Computed values

Crystal & Space group & System & Method & Remark & Result & measured \\
\hline
BiLiO12V4 & P-1 & at 2.5 gigapascals & PBE0 & - & computed minimum direct band gap 3.266 eV & - \\
ErMnIn3 & P4/mmm & - & DFT-PBE & - & formation enthalpy -0.16 eV per atom & - \\
SSeSn & - & 2D sheet, biaxial in-plane strain ε = -1.2% & PBE+D3(BJ) & - & energy difference ΔE with respect to the unstrained lattice 3.639 meV per atom; avg. in-plane σ2D (tension > 0) -1.054 N/m & - \\
SrFe2HfO6 & R32 & - & DFT-PBEsol & - & volume 10.6 A^3/atom & - \\
LiNaSe & P4/nmm & - & DFT (LDA) & - & lowest optical phonon frequency at Γ (imaginary shown as negative) 107.2 cm^-1 & - \\
GeO4Si & P2_1/c & uniaxial strain ε = +1.5% along [001] & HSE06@PBE & - & computed energy band gap 4.89 eV & - \\
CCa5Mn4O13 & Pm & - & DFT-r2SCAN & - & largest single-site spin moment (m_max) 3.720 μ_B & - \\
Al3As5Ga3Sb & Cm & - & PBE+D3(BJ) & - & volume 24.0 A^3/atom & - \\
HfO2 & Pca2_1 & - & DFT-PBEsol & - & cell length a 5.228 angstrom; unit cell dimension b 5.017 angstrom; cell parameter along the c axis 5.042 angstrom; volumetric mass density 10.57 g/cm3; mean nearest-neighbor separation 2.059 angstrom; smallest separation between any hafnium atom and another atom 2.030 angstrom & HfO2 (phase not stated): density 10.2 g/cm³ \\
alpha-quartz SiO2 & P3221 & +1.2% biaxial strain in the (0001) plane & Vashishta (force field) & - & volume 12.8 A^3/atom & unstrained SiO2 (P3221): volume 12.56 Å³/atom (diffraction) \\
Na2NiO4Ti & P2/m & +1.5% equibiaxial strain in (100) & DFT-r2SCAN & - & largest single-site spin moment (m_max) 1.616 μ_B & - \\
Sr2ZrTiO6 & I4/m & +3% biaxial strain in the (110) plane, other dimensions held & DFT-PBEsol & - & mean nearest-neighbor separation 2.137 angstrom; shortest O–neighbor distance in the first coordination shell 1.951 angstrom; first-shell O bond distance (max.) 2.132 angstrom & - \\
Ag2CdGeS4 & Pmn2_1 & - & DFT-PBEsol & - & volume 22.3 A^3/atom & - \\
Al3As2Sb & I-4m2 & uniaxial strain ε = -0.75% along [001] & AM05 & - & computed energy band gap 1.15 eV & - \\
TaMoCuAl5 & P4/mmm & -3% biaxial strain in the (001) plane & DFT-r2SCAN & - & density of electronic states g(E) within roughly 0.2 eV on either side of the Fermi level 0.277 states/eV per atom; energy difference ΔE with respect to the unstrained lattice 32.93 meV per atom; mean in-plane normal stress in the tension-positive convention -12.51 GPa & - \\
FeNiPdPt & Pmmm & - & DFT-PBE & - & volume 13.7 A^3/atom & - \\
Bi2MgTiZr2 & Immm & +2% equibiaxial strain in (001) & DFT-PBE & - & density of electronic states g(E) within roughly 0.2 eV on either side of the Fermi level 0.695 states/eV per atom; energy difference ΔE with respect to the unstrained lattice 7.281 meV per atom; mean in-plane normal stress in the tension-positive convention 2.468 GPa & - \\
ZrIr & Pm-3m & - & BLYP & doubtful: the cell is unstable against strain in DFT & GH 12.72 GPa; Young's modulus (Voigt–Reuss–Hill average) 37.28 GPa; elastic stiffness c11 179.4 GPa; elastic stiffness c12 178.9 GPa; elastic stiffness c44 41.23 GPa; Hill-averaged Poisson ratio 0.465 & - \\
Al4P3As & R3m & +4.5% shear strain between [1-100] and [0001] & r2SCAN+D3(BJ) & - & directional harmonic mean hole mass ⟨1/mh*⟩⁻¹ 0.366 m₀; energy difference ΔE with respect to the unstrained lattice 6.024 meV per atom; shearing stress (τ) 2.087 GPa & - \\
In2S3 & R-3 & - & HSE03 & - & computed energy band gap 1.03 eV & In2S3 (beta, tetragonal, I41/amd): band gap 2.0 eV (single crystal, optical absorption) \\
Co3GeIrSi3 & R3 & at 2.5 gigapascals & PET-OMat-S (machine-learned potential) & without LO-TO splitting & highest optical phonon frequency at Γ 400 cm^-1 & - \\
AlCu2Ni & F-43m & at 10 gigapascals & PET-OMat-S (machine-learned potential) & - & volume 11.3 A^3/atom & - \\
Y3Sc4N7 & R-3m & R-3m order with 43% unlike pairs & PET-MAD-S 1.6 (machine-learned potential) & without LO-TO splitting & highest optical phonon frequency at Γ 615 cm^-1 & - \\
NbScSe4 & P-6m2 & - & PBE+D3(BJ) & - & volume 22.1 A^3/atom & - \\